How well do first-principles methods describe KLiWO4·H2O (Pbca)?

### Volume
| source | value | notes |
|---|---|---|
| measured | 13.34 Å³/atom | 293 K, diffraction |
| r²SCAN | 13.12 Å³/atom | calculated |